crystal	space group	system	functional	remark	result	observed
Ba2GdB16C2	P4/mmm	-	PBE+U	-	formation energy -0.27 eV/atom	-
rock-salt YN	-	-	r²SCAN	-	V/N 14.6 Å3/atom	volume = 14.65 Å³/atom (diffraction)
ordered Sn0.5Si0.5O2	P21	-	GGA-PBE	-	electron effective mass m* 0.59 m_0	-
Ga2Al2Sb3As	Amm2	-	PET-OMat-S (machine-learned potential)	-	VRH shear modulus G 30.70 GPa; Young's modulus (Voigt–Reuss–Hill average) 76.34 GPa; maximum phonon frequency at Γ (simulation cell) 326.5 cm-1; energy difference ΔE with respect to the Fmm2 ordered configuration -0.582 meV atom⁻¹	-
TiW3	Ama2	-	GGA-PBE	-	V/N 16.3 Å3/atom	-
Cu2AlGaO4	P-3m1	-	GGA-PBEsol	-	density ρ 5.755 g/cm^3; ⟨dNN⟩ 1.871 Å; unit-cell edge length a 2.907 Å; length of lattice vector c 11.35 Å; avg. NN distance at the Al site (6 neighbors) 1.927 Å	-
C49-TiSi2	-	-	GGA-PBE	-	longest Ti–neighbour distance in the first coordination sphere 2.825 Å	-
LiPbH3	Pm-3m	on the lattice of LiBaH3	DFT-LDA	-	bulk elastic modulus 29 GPa	-
CoNi2Ge6	I4/mmm	on the lattice of CoNi2Si6	GGA-PBEsol	-	⟨dNN⟩ 2.313 Å; average Ge-site bond length (first coordination sphere) 2.499 Å	-
CsCl-type CsBr	-	-	HSE06@PBE	-	calculated band-gap energy 5.74 eV	band gap = 7.3 eV
Fe2GeSi	P-6m2	-	r²SCAN	-	electronic density of states near the Fermi level (within about 0.4 eV) 0.603 states/eV per atom; spin polarization near EF -10.59 %; highest spin magnetic moment among all atomic sites 1.883 Bohr magnetons	-
MnFe4	I4/mmm	(001) in-plane biaxial strain of -2%	MEAM (force field)	-	V/N 11.8 Å3/atom	-
Ta2Zr3MoC6	P3m1	-	GGA-PBEsol	-	density ρ 9.578 g/cm^3; ⟨dNN⟩ 2.244 Å; unit-cell edge length a 3.204 Å; length of lattice vector c 15.68 Å; avg. NN distance at the Zr site (6 neighbors) 2.308 Å	-
SrInMnO4	I4mm	-	CHGNet 0.3.0 (machine-learned potential)	not the ground state; without LO-TO splitting	highest Γ-point phonon frequency 590 cm-1	-
Pb3Ti2SnO9	Cm	+1.5% biaxial strain in the (001) plane	MACE-MPA-0 (machine-learned potential)	-	E_strain 3.223 meV atom⁻¹; mean in-plane normal stress in the tension-positive convention 2.255 GPa	-
FeCoC2O6	R-3	-	SevenNet-l3i5 (machine-learned potential)	-	elastic stiffness coefficient c44 28.02 GPa; ν_VRH 0.363; polycrystalline longitudinal elastic wave velocity vl 6.325 km s⁻¹; polycrystalline shear wave velocity 2.933 km s⁻¹; ΘD (elastic) 457.7 K	-
HfZr3C3N	R3m	+0.8% biaxial strain in the (0001) plane	rev-vdW-DF2	-	calculated band-gap energy 0.00 eV	-
Fe2CoPtNi4	Pmm2	-	EAM (force field)	without LO-TO splitting	highest Γ-point phonon frequency 300 cm-1	-
GeSiCSn	Pmm2	-	PET-OMat-S (machine-learned potential)	-	V/N 18.8 Å3/atom	-
ordered In0.75Al0.25P0.5As0.5	Cm	(001) in-plane biaxial strain of -1%	HSE06@PBE	-	calculated band-gap energy 1.38 eV	-
Ca2In2O5	C2/c	-	r²SCAN	-	V/N 13.7 Å3/atom	-
zinc-blende AlP	F-43m	-4.5% uniaxial deformation along [110]	PET-OMat-S (machine-learned potential)	without LO-TO splitting	highest Γ-point phonon frequency 443 cm-1	unstrained AlP (F-43m): zone-centre TO phonon = 54.6 meV (300 K)
HfSiO4	F-43m	-2.4% biaxial strain in the (001) plane, other dimensions held	HSE06@PBE	-	calculated band-gap energy 6.43 eV	unstrained HfSiO4 (amorphous): band gap = 6.0 eV
beta′-MgAg	-	-	GGA-PBEsol	-	V/N 17.7 Å3/atom	volume = 18.16 Å³/atom (diffraction)